r2SCAN+rVV10 gives Li2HfP2 in P-4m2, No. 115 (temperature: 300) a κL,c(300 K) from DFT (r2SCAN) + phonon BTE of 4.89 W m⁻¹ K⁻¹.
r2SCAN predicts that Y3CoO6 in R-3 (temperature: 300, grain: 20) has a κL,c(300 K) from DFT (r2SCAN) + phonon BTE of 9.27 W m⁻¹ K⁻¹.
r2SCAN predicts that sodium metaborate in R-3c, No. 167 (temperature: 300) has a κL,c(300 K) from DFT (r2SCAN) + phonon BTE of 1.12 W m⁻¹ K⁻¹.
r2SCAN gives AgZn2InS4 in I-4, No. 82 (temperature: 300) a κL,c(300 K) from DFT (r2SCAN) + phonon BTE of 3.26 W m⁻¹ K⁻¹.
r2SCAN gives LiNbO3-type magnesium metastannate (temperature: 300, grain: 20) a κL,c(300 K) from DFT (r2SCAN) + phonon BTE of 20.51 W m⁻¹ K⁻¹. Experimentally, MgSnO3 (phase not stated) has a thermal conductivity of 0.0808 W/(cm K) (321.7 K, bulk density 5.18 g/cm3, water absorption 0.26%).
r2SCAN gives AgZnInTe3 in I-42d (temperature: 300) a κL,c(300 K) from DFT (r2SCAN) + phonon BTE of 1.94 W m⁻¹ K⁻¹ and a r2SCAN isotope effect P = (κ_pure − κ_nat)/κ_nat on the lattice thermal conductivity at 300 K of 0.5 %.
r2SCAN+rVV10 gives BaSrMgP2 in Cmc21, No. 36 (temperature: 300) a κL,c(300 K) from DFT (r2SCAN) + phonon BTE of 3.10 W m⁻¹ K⁻¹.
r2SCAN+rVV10 predicts that Cd3Te2S in Cmc21, No. 36 (temperature: 300) has a κL,c(300 K) from DFT (r2SCAN) + phonon BTE of 3.08 W m⁻¹ K⁻¹.
r2SCAN+rVV10 gives MgZn4Te5 in I-4 (temperature: 300) a κL,c(300 K) from DFT (r2SCAN) + phonon BTE of 13.67 W m⁻¹ K⁻¹.
r2SCAN predicts that ilmenite-type MgGeO3 in R-3 (temperature: 300) has a κL,c(300 K) from DFT (r2SCAN) + phonon BTE of 14.64 W m⁻¹ K⁻¹.
r2SCAN gives CuCdAlTe3 in Cc, No. 9 (temperature: 300) a κL,c(300 K) from DFT (r2SCAN) + phonon BTE of 4.39 W m⁻¹ K⁻¹.
r2SCAN+rVV10 predicts that Cd2ZnSe3 in Cmc21 (temperature: 300) has a κL,c(300 K) from DFT (r2SCAN) + phonon BTE of 4.65 W m⁻¹ K⁻¹. When Cd2ZnSe3 (alloy, P63mc) is measured, the thermal conductivity is 2.449 W/(m K) (295 K, photopyroelectric diffusivity and effusivity).
r2SCAN+rVV10 predicts that ordered Mg0.75Zn0.25S in Pmn21, No. 31 (temperature: 300) has a κL,c(300 K) from DFT (r2SCAN) + phonon BTE of 14.16 W m⁻¹ K⁻¹.
r2SCAN gives sphalerite-type cadmium telluride (temperature: 300) a κL,c(300 K) from DFT (r2SCAN) + phonon BTE of 6.18 W m⁻¹ K⁻¹. Experiment gives it a thermal conductivity of 0.06 W/(cm K) (300 K).
r2SCAN predicts that ZnBe2Se3 in Imm2, No. 44 (temperature: 300) has a κL,c(300 K) from DFT (r2SCAN) + phonon BTE of 22.50 W m⁻¹ K⁻¹.
r2SCAN+rVV10 gives CdIn2SnP4 in I-42m (temperature: 300) a κL,c(300 K) from DFT (r2SCAN) + phonon BTE of 25.98 W m⁻¹ K⁻¹.
r2SCAN+rVV10 gives ordered Cd0.8Zn0.2Te in I-4, No. 82 (temperature: 300) a κL,c(300 K) from DFT (r2SCAN) + phonon BTE of 3.64 W m⁻¹ K⁻¹.
r2SCAN gives sphalerite zinc telluride (temperature: 300) a κL,c(300 K) from DFT (r2SCAN) + phonon BTE of 19.19 W m⁻¹ K⁻¹ and a r2SCAN isotope effect P = (κ_pure − κ_nat)/κ_nat on the lattice thermal conductivity at 300 K of 4.33 %. Measurements on it find a thermal conductivity of 18 W/(m K) (300 K).
r2SCAN gives Cd4TeSeS2 in I-4 (temperature: 300) a κL,c(300 K) from DFT (r2SCAN) + phonon BTE of 4.80 W m⁻¹ K⁻¹.
r2SCAN predicts that half-Heusler YNiSb (temperature: 300) has a κL,c(300 K) from DFT (r2SCAN) + phonon BTE of 9.10 W m⁻¹ K⁻¹. In the lab, it shows a thermal conductivity of 2.3 W/(m K) (300 K, lattice part).
r2SCAN predicts that HgCd2O3 in C2/m, No. 12 (temperature: 300) has a κL,c(300 K) from DFT (r2SCAN) + phonon BTE of 6.62 W m⁻¹ K⁻¹.
r2SCAN gives Y2HgO4 in P-3m1, No. 164 (temperature: 300) a κL,c(300 K) from DFT (r2SCAN) + phonon BTE of 6.25 W m⁻¹ K⁻¹.
r2SCAN gives CdAl4Sb4S in I-4 (temperature: 300) a κL,c(300 K) from DFT (r2SCAN) + phonon BTE of 6.14 W m⁻¹ K⁻¹.
r2SCAN predicts that HfGeO4 in I41/amd (temperature: 300) has a κL,c(300 K) from DFT (r2SCAN) + phonon BTE of 14.37 W m⁻¹ K⁻¹.
r2SCAN+rVV10 predicts that AgCd2InSe4 in I-42m, No. 121 (temperature: 300, grain: 20) has a κL,c(300 K) from DFT (r2SCAN) + phonon BTE of 1.44 W m⁻¹ K⁻¹.
r2SCAN+rVV10 gives AgZn2InTe4 in I-4, No. 82 (temperature: 300) a κL,c(300 K) from DFT (r2SCAN) + phonon BTE of 3.50 W m⁻¹ K⁻¹.
r2SCAN+rVV10 gives Bi2MgTe4 in R-3m, No. 166 a κL,c(300 K) from DFT (r2SCAN) + phonon BTE of 0.61 W m⁻¹ K⁻¹, a MFP below which phonons contribute 50% of κ_lat at 300 K (r²SCAN, BTE) of 17.1 nm and a proportion of heat-carrying phonon scattering due to four-phonon interactions in an r2SCAN BTE calculation at 300 K of 9.2 %.
r2SCAN predicts that Cu2MgSiSe2S2 in Pmn21 (temperature: 300) has a κL,c(300 K) from DFT (r2SCAN) + phonon BTE of 4.02 W m⁻¹ K⁻¹.
r2SCAN predicts that ordered Mg0.5Zn0.5S in Pna21, No. 33 (temperature: 300) has a κL,c(300 K) from DFT (r2SCAN) + phonon BTE of 13.39 W m⁻¹ K⁻¹.
r2SCAN predicts that Hf3SnO8 in P-1, No. 2 (temperature: 300) has a κL,c(300 K) from DFT (r2SCAN) + phonon BTE of 6.91 W m⁻¹ K⁻¹.
r2SCAN+rVV10 predicts that Mg2CdTe3 in Imm2 (temperature: 300) has a κL,c(300 K) from DFT (r2SCAN) + phonon BTE of 5.15 W m⁻¹ K⁻¹.
r2SCAN predicts that Mg2AsN3 in Cmc21, No. 36 (temperature: 300, grain: 40) has a κL,c(300 K) from DFT (r2SCAN) + phonon BTE of 49.04 W m⁻¹ K⁻¹.